{"formula": "Pb2Cu2Zr", "sg": "I4/mmm", "case": "keeping the ZrCu2Ge2 lattice", "xc": "DFT-HSE06", "density of states within about 0.2 eV of the Fermi energy [states/eV per atom]": 0.282}
{"formula": "NiAs-type aluminium arsenide", "xc": "PET-MAD-S 1.6 (machine-learned potential)", "V/N [Å^3/atom]": 18.2, "measured": "AlAs (F-43m): volume = 22.67 Å³/atom (diffraction)"}
{"formula": "ScAuIn", "sg": "F-43m", "xc": "DFT-r2SCAN", "calculated density [g/cm³]": 8.611, "avg. NN distance rNN [Å]": 2.816, "lattice parameter along the a axis [Å]": 6.504, "mean Sc-site bond distance (CN = 4) [Å]": 2.816}
{"formula": "SnSiGe3O9", "sg": "C2", "xc": "HISS", "V/N [Å^3/atom]": 12.2}